Simulation summary

perovskite ErFeO<sub>3</sub> by PBE+D3 (remark: 4f moments left out) → μ<sub>spin</sub>(Fe) 3.50 μ_B [experiment: ordered moment = 4.62 μB (for Fe, 43 K, neutron powder diffraction)]